Simulation summary

When LuIr₂Ge₂ [I4/mmm, No. 139] is calculated with r²SCAN+rVV10, the volume is 17 Å³/atom.

We ran VASP (PBE+U) on MnO/ZnO/Ag(100) under 1.2% compressive strain and found that its work function is 4.48 eV, its ordering energy is -141 meV, its film's stress is -3.58 N/m and its work of separation is 1.08 J/m².

When a BaYCu₄(010) slab [Pmma, No. 51] is calculated with r2SCAN meta-GGA, the work function is 1.9 eV.

We ran r2SCAN meta-GGA on C₁₁H₉O₁₀ [R3, No. 146] and found that its net moment is 0.0 μB/atom.

When CsNa3BaO3 [Imm2] is calculated with r2SCAN meta-GGA, the density is 4.12 g/cm³ and the cohesive energy is 3.30 eV/atom.

When FeOCl-type zirconium nitride bromide is calculated with rev-vdW-DF2, the volume is 22 Å³/atom. As measured, it has a volume of 21.37 Å³/atom (diffraction).

When a La₂MgIr(311) slab [Fm-3m, No. 225] (another cut of the same face) is calculated with GGA-PBE (remark: perhaps lowered by a distortion), the surface energy is 0.5 J/m2.

We ran VASP (HSE06 on PBE+U geometries) on C in 20 nm of Ga17In19N36 and found that its level above the valence edge is 0.9073 eV, its barrier to electron capture is 0.0847 eV and its log10 of the SRH lifetime is -8.97 s.

We ran HSE06 hybrid DFT on BiHgO2Cl [R-3m] and found that its theoretical band gap is 3.1 eV.

We ran GGA-PBE on a RbRu₂P₂(001) slab [I4/mmm, No. 139] and found that its surface energy is 0.3 J/m2.

We ran our DFT code (r²SCAN) on a crystal of GaAs with magnesium doping of 10^19.6 per cm³, thermally annealed at 475 °C following 475 °C growth at anion share 0.7 under hydrogen at 10^−1 bar and found that its log10 of the holes per cm³ is 19.60, its log10 of the solubility per cm³ is 18.58 and its supersaturation is 0.317 eV.

When Fe₂TiSb [Fm-3m, No. 225] is calculated with r2SCAN meta-GGA, the volume is 14 Å³/atom.